## cubic Rb2AgYF6 in Fm-3m
r²SCAN results
calculated band gap: 3.25 eV

## monoclinic PbTiGe2O7 in C2
DD-RSH-CAM results
calculated band gap: 4.79 eV

## ZnS in P42/mnm
DD-r2SCANH results
calculated band gap: 4.09 eV
measured: ZnS (phase not stated): band gap = 3.68 eV (300 K, direct)

## Cr2Co3Sn2 in R3m
BEEF-vdW results
calculated band gap: 0.00 eV

## tetragonal CHN, at p = 1.5 GPa
r2SCAN+D3(BJ) results
calculated band gap: 6.77 eV

## orthorhombic FeCo3Ni in Pmm2
HSE06 results
remark: not the ground state
calculated band gap: 0.00 eV

## α-plumbous oxide, +2% uniaxial deformation along [100]
HSE06 results
calculated band gap: 1.89 eV
measured: unstrained PbO (litharge (α, tetragonal), P4/nmm): band gap = 1.9 eV

## tetragonal MgHfYAg in P4mm
r²SCAN results
calculated band gap: 0.00 eV

## tetragonal Al7AsSb6 in I-4m2
PBEsol results
calculated band gap: 0.88 eV

## distorted-rutile niobium(IV) oxide in I4_1/a, strained +3.6% in shear between [001] and [110]
HSE06 results
calculated band gap: 1.47 eV
measured: unstrained NbO2 (I41/a): band gap = 0.88 eV

## tetragonal Ta2CoSi2 in P4/mbm
TM results
calculated band gap: 0.00 eV

## Sr3Mg3In2Ga in P-62m, on the lattice of Ca3Mg3In2Ga
r2SCAN+SOC results
calculated band gap: 0.00 eV

## monoclinic tritin tetraoxide (Sn3O4) in P2_1/c
r²SCAN results
calculated band gap: 2.06 eV
measured: Sn3O4 (P21/c): band gap = 2.46 eV (powder, nanostructure, UV-vis diffuse reflectance)

## rhombohedral CuZn5Ga4 in R-3m
HSE06 results
calculated band gap: 0.00 eV

## tetragonal YGe3 in I4/mmm
TM results
calculated band gap: 0.00 eV

## triclinic AlSeCl7 in P1
GW (G0W0 from r2SCAN) results
calculated band gap: 5.57 eV

## cubic ordered Zr0.75Ti0.25O2 in P-43m
HSE06 results
calculated band gap: 5.21 eV

## tetragonal ordered Sn0.25Ge0.5Si0.25S2 in P-4, keeping the SnGe2SiSe8 lattice
HSE06 results
calculated band gap: 3.40 eV

## tetragonal Mn4VFeSi2N2 in I422
TASK results
calculated band gap: 0.00 eV

## C24H20Si in P-421c
rVV10 results
calculated band gap: 3.83 eV

## Co5Ni7 in Cmmm
PBEsol+DMFT results
calculated band gap: 0.00 eV

## tetragonal magnesium indium selenide (MgIn2Se4) in P-42m
B3LYP results
calculated band gap: 2.16 eV

## rhombohedral Fr3Rb2AgSbP in R3m, keeping the Fr3K2AgSbP lattice
HSE06 results
calculated band gap: 1.29 eV

## tetragonal Mg2ScTiIr2Zn2 in P-4m2, keeping the Mg2TiVIr2Zn2 lattice
rev-vdW-DF2 results
calculated band gap: 0.00 eV